Calculated properties

SCAN predicts that ordered CdSe₀.₅Te₀.₅ (R3m) has a volume of 31.4 Å³/atom. GGA-PBE predicts that NiAs-type MgSe has a volume of 21.5 Å³/atom. r²SCAN predicts that natisite-type TiLi₂SiO₅ (biaxial ε_∥ = +1.5%, (001) plane) has a volume of 10.1 Å³/atom. GGA-PBE gives GaInAsSb (R3m) a volume of 30.1 Å³/atom. GGA-PBE gives Ti₂GaCuO₆ (R3) (+0.8% [11̄00] uniaxial strain) a volume of 10.5 Å³/atom. rev-vdW-DF2 gives SnGeSb2Se5 (R3m) a volume of 26.8 Å³/atom. GGA-PBE gives VZrSiGe (Pmm2) (biaxial ε_∥ = -2.4%, (001) plane) a volume of 16.4 Å³/atom. GGA-PBEsol predicts that R-Nb₂O₅ (-1% [100] uniaxial strain) has a volume of 13.9 Å³/atom. When unstrained Nb2O5 (C2/m) is measured, the volume is 14.64 Å³/atom (diffraction). PET-MAD-S 1.6 (machine-learned potential) gives fluorite MgF2 (Fm-3m) a volume of 9.9 Å³/atom. In the lab, MgF2 (P42/mnm) shows a volume of 10.73 Å³/atom (diffraction). MACE-MPA-0 (machine-learned potential) predicts that Al₃ScO₆ (R3) (biaxial ε_∥ = -1%, (0001) plane) has a volume of 9.3 Å³/atom. r²SCAN gives VTaNb₄C₂N₄ (Cm) (+1% [100] uniaxial strain) a volume of 10.8 Å³/atom. GGA-PBE gives TiV3O8 (Immm) a volume of 10.2 Å³/atom.